Computed values

In2GaP3 (#4), Al at the Ga position, 1 out of 4; r²SCAN+D3(BJ)-ATM; substitution energy E_sub: -0.5 eV
Ta10Ge5Si (#22), Zr at the Ta position (4-fold site), 1 out of 20; r2SCAN meta-GGA; unit-cell edge length a: 9.384 Å; b-axis lattice constant: 9.391 Å; unit cell dimension c: 12.01 Å; average distance from the impurity site to the 4 nearest atoms: 2.607 Å; relative variation of the volume per atom: 0.852 %
Ca3SiO (#74), Zr at the Ca position (10-fold site), 1 out of 18; r2SCAN meta-GGA; unit-cell edge length a: 6.608 Å; b-axis lattice constant: 9.371 Å; unit cell dimension c: 6.619 Å; average distance from the impurity site to the 2 nearest atoms: 2.216 Å; relative variation of the volume per atom: -1.217 %
ScInAl (P-6m2), (11-20) surface, 13.9 Å film; r²SCAN+D3(BJ); surface energy: 1.2 J m-2
Cu2ZrF8 (#97); HSE06 hybrid DFT; net magnetic moment μ: 0.2 μB per atom
Sn4Ge4SeTe7 (#1), neutral Se-on-Ge antisite defect (site 1 of 4), 32-atom simulation cell, with respect to the elemental phases; DFT (PBEsol); energy of formation: 1.0 eV
IrCoNi2Al4 (I4mm); DFT (PBEsol); D(E) averaged from about 0.4 eV below to about 0.4 eV above E_F: 0.507 states/eV per atom
cubic zinc peroxide, Fe at the Zn position, dopant: Fe, 25%; DD-r²SCANH; calculated maximum bandgap in the neighbourhood of the Fermi energy: 1.258 eV; calculated energy of the lowest unoccupied state relative to the highest occupied state: 1.258 eV; cell spin magnetic moment: 0.000 μB; highest spin moment of any atom: 3.077 μB; vs lab value: ZnO2 (Pa-3): band gap 4.5 eV (nanostructure, optical measurement)